Computed values

[PET-OMat-S (machine-learned potential)] chalcopyrite CdGeAs₂, +1.5% biaxial strain in the (110) plane: average volume per atom = 26.9 Å³/atom
[PBEsol] Ba₄Hf₃Se₁₀ (I4/mmm, #139): average volume per atom = 28.5 Å³/atom
[MACE-MPA-0 (machine-learned potential)] Ta3B4 (Immm), +2.4% biaxial strain in the (001) plane: average volume per atom = 10.8 Å³/atom [observed: unstrained Ta3B4 (Immm): volume = 10.30 Å³/atom (diffraction)]
[PBEsol] PtCu₆Ga (P-6m2, #187): average volume per atom = 12.2 Å³/atom
[r2SCAN+D3(BJ)] Y₂AuCu (Pmc2₁, #26): average volume per atom = 22.4 Å³/atom
[LAK] RuCu₃Al₆ (P3m1, #156) (remark: doubtful: the cell isn't fully relaxed): average volume per atom = 15.2 Å³/atom
[PET-OMat-S (machine-learned potential)] Pd₇Cd (Fm-3m, #225), +1.2% biaxial strain in the (110) plane: average volume per atom = 16.0 Å³/atom
[r2SCAN] BaYCo₂O₅ (P4/mmm, #123), spins ferromagnetic: average volume per atom = 12.3 Å³/atom [observed: BaYCo2O5 (P4/mmm): volume = 12.61 Å³/atom (diffraction)]